Simulation summary

Ag4TeF2 [I4/mmm] was studied in HLE17, where its calculated bandgap equals 2.17 eV.

Within r2SCAN+D3(BJ), monoclinic GeSSe9Zr4 [Cm] is found to have an enthalpy of formation of -1.29 eV atom⁻¹.

cubic yttrium zirconate (Y2Zr2O7) [Fd-3m] (uniaxial strain ∥ [001]: +1.2%) was studied in DFT-PBEsol, where its total energy per atom referenced to zero strain equals 1.460 meV per atom and its uniaxial tensile stress (negative in compression) equals 3.091 GPa.

Within HSEsol, monoclinic copper(I) ferrite (CuFeO2) [C2/m] (biaxial ε∥ = +2.4%, (001) plane) is found to have a magnetization M of 0.00 μB per atom. When unstrained CuFeO2 (delafossite, rhombohedral, R-3m) is measured, the saturation moment per atom is 1.25 μB (powder, in a saturating field, 8 K, pulsed-field magnetization).

Within DFT-r2SCAN, monoclinic AgMgSr2 [P21/m] is found to have a crystal density of 3.588 g/cm^3, an average nearest-neighbor distance of 3.149 Å, an a-axis length of 6.720 Å, a unit-cell parameter b of 4.715 Å, a cell parameter along the c axis of 9.517 Å and a conventional unit cell angle β of 109.3 degrees.

Within DFT-HSE06, Mo4InAlC2 [P-6m2] is found to have a calculated bandgap of 0.00 eV.

Within PET-OMat-S (machine-learned potential), monoclinic Ag2Au2Sn [C2/c] is found to have a lowest optical-branch frequency at the BZ center (negative for an imaginary mode) of 32.13 cm-1.

tetragonal CoGa5Lu [P4/mmm] was studied in DFT-PBEsol, where its a-axis length equals 4.121 Å, its cell parameter along the c axis equals 6.650 Å, its crystal density equals 8.566 g/cm^3 and its average nearest-neighbor distance equals 2.562 Å. In the lab, CoGa5Lu (P4/mmm) shows a = 4.146, c = 6.708 Å (HoCoGa5 type).

Within DFT-r2SCAN, trigonal AlGa2N2P [P3m1] (at a pressure of 20 GPa) is found to have an a-axis length of 3.220 Å, a cell parameter along the c axis of 8.219 Å, a crystal density of 5.072 g/cm^3, an average nearest-neighbor distance of 1.953 Å, a shortest Ga–neighbor distance in the first coordination shell of 1.896 Å and a longest Ga bond length in the first coordination shell of 1.940 Å.

orthorhombic CoRuSi3W [Pmm2] was studied in DFT-r2SCAN, where its crystal density equals 8.116 g/cm^3, its average nearest-neighbor distance equals 2.384 Å, its a-axis length equals 3.874 Å, its unit-cell parameter b equals 3.948 Å, its cell parameter along the c axis equals 5.727 Å and its average W-site bond length (10 nearest neighbors) equals 2.646 Å.

InNTi2 MAX phase (biaxial ε∥ = +1.6%, (10-10) plane) was studied in DFT-r2SCAN, where its a-axis length equals 3.064 Å, its cell parameter along the c axis equals 14.26 Å, its crystal density equals 6.352 g/cm^3, its average nearest-neighbor distance equals 2.323 Å, its shortest Ti–neighbor distance in the first coordination shell equals 2.093 Å and its longest Ti bond length in the first coordination shell equals 2.117 Å. As measured, unstrained InNTi2 (P63/mmc) has a density of 6.54 g/cm³ (theoretical density from lattice parameters). As measured, unstrained InNTi2 (hexagonal, P63/mmc) has a = 3.07, c = 13.97 Å.

monoclinic HfMg2O4 [C2/m] was studied in DFT-HSE06, where its effective mass of electrons equals 0.52 m₀.